First-principles data

When AgLuZn (space group No. 189) is calculated with AM05 (remark: doubtful), the DOS within ~0.2 eV of EF is 0.592 states/eV per atom. We ran PBEsol on InB2N3 (space group No. 156) and found that its arithmetic mean of the Voigt and Reuss shear moduli is 112.8 GPa, its polycrystalline Young's modulus (Hill) is 290.8 GPa, its second-order elastic constant C11 is 334.6 GPa, its second-order elastic constant C12 is 148.0 GPa, its second-order elastic constant C13 is 128.4 GPa and its second-order elastic constant C33 is 673.3 GPa. When GaAl5P6 (space group No. 115) (at 2 GPa) is calculated with GW (G0W0 from HSE06), the calculated bandgap energy is 2.44 eV. We ran SOGGA on TeO2 (space group No. 43) (+1% uniaxial strain along [010]) (remark: doubtful: it relaxed to a cell whose proportions differ from the given one's by over 8%) and found that its V/N is 15.2 Å3/atom. In the lab, unstrained TeO2 (P41212) shows a volume of 14.70 Å³/atom (diffraction). When ordered Cd0.5Zn0.5S (space group No. 160) (-2.4% uniaxial strain along [0001], other dimensions held) is calculated with HSE06, the calculated Eg (direct) is 2.563 eV. When YSc2In2N5 (space group No. 166) (-2.25% biaxial strain in the (0001) plane) is calculated with r2SCAN, the lowest zone-center optical phonon frequency (negative if imaginary) is 85.70 1/cm, the orientation-averaged phonon thermal conductivity at room temperature is 13.61 W/(m K), the lattice contribution to the thermal conductivity normal to the c axis at room temperature is 16.17 W/(m K), the lattice thermal conductivity in the c direction at room temperature is 8.480 W/(m K) and the mean phonon thermal conductivity κph at room temperature, excluding phonon-isotope scattering is 13.62 W/(m K). We ran r2SCAN on SbPO5 (space group P4/nmm) and found that its direction-averaged optical dielectric constant is 3.300, its polarization-averaged long-wavelength refractive index is 1.817 and its Δn (ne − no) is -0.011. We ran r2SCAN+D3(BJ) on CdI2-type SiS2 (space group No. 164) (-1% uniaxial strain along [11-20]) (remark: without LO-TO splitting) and found that its highest optical phonon frequency at Γ is 584 1/cm. In experiments on unstrained SiS2 (bulk chain structure of edge-sharing tetrahedra, Ibam), the highest zone-centre phonon is 630 cm⁻¹ (Raman). We ran r2SCAN+D3(BJ) on KScSe2 (space group No. 164) and found that its V/N is 25.8 Å3/atom. We ran HSE06 on AgP3O6 (space group No. 10) and found that its lowest zone-center optical phonon frequency (negative if imaginary) is -330.3 1/cm. We ran DD-RSH-CAM on NaBaLaI6 (space group No. 143) and found that its calculated Eg (direct) is 4.676 eV. We ran r2SCAN on Cd3SnTe4 (space group No. 121) (remark: doubtful) and found that its electron effective mass is 0.27 m0. When Y3Zr3Sb2As4 (space group No. 2) is calculated with r2SCAN, the V/N is 23.8 Å3/atom. We ran BLYP+U on NaSbSe2 (space group R-3m) and found that its V/N is 28.2 Å3/atom. We ran SG4 on Ir3In (space group No. 221) (on the lattice of Pt3In) (remark: without LO-TO splitting) and found that its highest optical phonon frequency at Γ is 189 1/cm. We ran PBEsol on FeN4 (space group No. 2) (-3% biaxial strain in the (001) plane, other dimensions held) and found that its magnetic moment is 0.02 μB/atom.